Calculated properties

## Cu$_2$O$_4$Se in P2$_1$3, no. 198
r2SCAN+U, at 300 K with vibrations results
volume at 300 K with vibrations by r2SCAN+U: 12.90 Å³ per atom

## GdNbO4 in C2/c
r2SCAN, Reuss's bound at 300 K results
Reuss bulk modulus at 300 K by r2SCAN: 128.4 GPa
expt.: bulk modulus = 164 GPa (powder, high-pressure X-ray diffraction)

## Zr2BS in R-3m
r²SCAN results
volume: 16.5 Å³/atom

## SnAlSr in P6$_3$mc, no. 186
isotropic Eliashberg theory in r2SCAN results
superconducting temperature by isotropic Eliashberg theory in r2SCAN: 2.4 K

## Pa3SnN4 in P4/mmm
HSE06, intrinsic part, bands filled at 300 K results
spin Hall conductivity in HSE06: -48 ħ/e S/cm
spin Hall conductivity in HSE06 with the spin along its own flow: 22 ħ/e S/cm

## Ga$_3$Ir$_2$ in P$\bar{3}$m1, no. 164
r²SCAN results
spin polarisation of the current, negative for the minority spin: 0.00 %
lowest plasma frequency of any direction: 4.52 eV
highest plasma frequency of any direction: 6.43 eV
resistivity times mean free path: 9.6 10⁻¹⁶ Ω m²
resistivity times mean free path, along the best axis: 8.0 10⁻¹⁶ Ω m²
resistivity times mean free path, along the worst axis: 15.5 10⁻¹⁶ Ω m²

## monoclinic BaCO$_3$
HSE results
remark: without LO-TO splitting
top optical phonon: 1485 cm-1
expt.: BaCO3 (Pnma): highest zone-centre phonon = 1520 cm⁻¹ (unpolarised Raman)

## MnSi$_3$P$_5$ in P1, no. 1
r²SCAN results
cohesive energy: 4.03 eV/atom

## CuTcSc$_2$ in Fm$\bar{3}$m, no. 225
GGA-PBEsol results
phonon-limited resistivity at 300 K along the best direction, with spin-orbit coupling: 12.66 μΩ cm
ratio of the highest to the lowest resistivity by direction, with spin-orbit coupling: 1.00
phonon-limited resistivity at 77 K by Ziman's formula, with spin-orbit coupling: 1.74 μΩ cm
rise of the phonon-limited resistivity with temperature at 300 K, with spin-orbit coupling: 0.370 % per K
Drude lifetime of the electrons at 300 K, with spin-orbit coupling: 20.6 fs
plasma energy in PBEsol, with spin-orbit coupling: 4.33 eV

## CoLaSb$_2$ in P4/nmm, no. 129
DFT-LDA results
energy of formation: -0.70 eV/atom

## AgTe7 in C2, temperature: 600, bands: hse06, carriers: electrons, doping: 19
r2SCAN's bands fitted to HSE06's (with spin-orbit coupling) results
band gap of the bands used, in HSE06 with spin-orbit coupling: 0.71 eV

## BaThTe3 in Pnma, temperature: 900, bands: hse06, carriers: holes, doping: 19
perturbation theory (r2SCAN) results
electronic permittivity, as AMSET was given it: 7.5

## Ni$_3$Ca$_2$Ge in R$\bar{3}$m, no. 166
r2SCAN+rVV10 results
energy of formation: -0.32 eV/atom

## Ti3GaN in Pm-3m
r²SCAN results
net moment: 0.00 μB/atom

## SnGe$_5$O$_{12}$ in P$\bar{3}$1m, no. 162
r²SCAN results
shear modulus: 138 GPa
Young's modulus: 348 GPa

## AgGa2Si2AsP4 in C2, temperature: 300, grain: 50
HSE results
lattice thermal conductivity in its best direction at 300 K by the Boltzmann equation in HSE06: 13.70 W/(m K)
mean lattice thermal conductivity with one isotope of each element at 300 K by the Boltzmann equation in HSE06: 12.90 W/(m K)
share of the heat-carrying phonons' scattering that is by four-phonon collisions at 300 K by the Boltzmann equation in HSE06: 5.8 %
free path beyond which half of the heat is carried at 300 K by the Boltzmann equation in HSE06: 398.0 nm
lattice thermal conductivity along a at 300 K by the Boltzmann equation in HSE06: 13.24 W/(m K)
lattice thermal conductivity along b at 300 K by the Boltzmann equation in HSE06: 12.08 W/(m K)

## delafossite CuRhO2 in R-3m, temperature: 600, bands: hse06, carriers: holes, doping: 21
AMSET (r2SCAN's bands fitted to HSE06's, with spin-orbit coupling) results
mobility of holes at 600 K by AMSET: 13 cm²/(V s)
mobility of holes at 600 K by AMSET along the second-best axis: 17 cm²/(V s)
share of polar phonons in the pure crystal's scattering of holes at 600 K: 54 %
rate at which polar phonons scatter holes in the pure crystal at 600 K: 30.9 per ps
mobility with 10²¹ holes per cm³ at 600 K by AMSET: 8 cm²/(V s)
conductivity with 10²¹ holes per cm³ at 600 K by AMSET: 1249 S/cm

## TiAuAl in F-43m, temperature: 300, bands: hse06, carriers: holes, doping: 19
perturbation theory (r2SCAN) results
electronic permittivity, as AMSET was given it: 22.0

## ZrO in C2/m, (101) surface
r²SCAN results
work function: 2.45 eV

## Nb$_3$Zr$_3$O in Fd$\bar{3}$m, no. 227
r²SCAN results
energy of formation: -0.83 eV/atom

## ZnGe$_2$O$_2$N$_2$ in R$\bar{3}$m, no. 166
HSE06+D3 results
volume: 10.9 Å³/atom

## Pb$_4$BaO$_5$ in P4/n, no. 85
HSE results
net moment: 0.00 μB/atom

## Sn$_3$TeSe$_2$ in Pnma, no. 62, temperature: 600, bands: hse06, carriers: electrons, doping: 19
AMSET without the carriers' screening of phonons (r2SCAN's bands fitted to HSE06's, with spin-orbit coupling) results
rate at which polar phonons scatter electrons in the pure crystal at 600 K: 78.8 per ps
Seebeck coefficient with 10¹⁹ electrons per cm³ at 600 K by AMSET: -351 μV/K

## La2Cu3Al5 in P4mm
r²SCAN results
volume: 19.1 Å³/atom

## Ga$_2$CaSi$_2$As$_2$ in R$\bar{3}$m, no. 166, wavelength: 850, thickness: 1000, diameter: 20, bias: 1, gap: HSE06, bands: hse06
a photodiode's simulation (drift-diffusion, with HSE06's gap and carriers and r2SCAN+rVV10's spectrum) results
photodiode bandwidth: 22.71 GHz
quantum efficiency at 850 nm: 54 %
bandwidth-efficiency product: 12.22 GHz
saturation current density: 2140.8 A/cm²

## Cd2SnGe2Te3Se2 in P3m1
r2SCANh results
net moment: 0.00 μB/atom

## In2ZrSe3 in P21/m
r2SCAN+rVV10 results
bulk modulus: 24 GPa

## AuNaO$_2$ in P2$_1$/c, no. 14
HSE results
calculated band gap: 3.30 eV

## GaTeBr in Pmn2$_1$, no. 31
HSE06+D3 results
calculated band gap: 2.71 eV

## Pd$_3$La$_2$Si$_5$ in Ibam, no. 72, (101) surface
r²SCAN results
work function: 3.78 eV

## Mn$_2$Ta Laves phase
r²SCAN results
share of sunlight that a flat surface absorbs: 41 %
transmittance of daylight through a film 10 nm thick: 16 %
plasmonic quality −ε1/ε2 at 633 nm: 0.00
reflectance at 633 nm: 58 %
mean ε2 of the transitions between bands from 800 to 2500 nm: 43.7
mean absorption of a small sphere in water from 700 to 1350 nm: 3.4 μm² per μm³

## Ga$_2$ZnLi$_4$ in R3m, no. 160
r²SCAN results
volume: 14.6 Å³/atom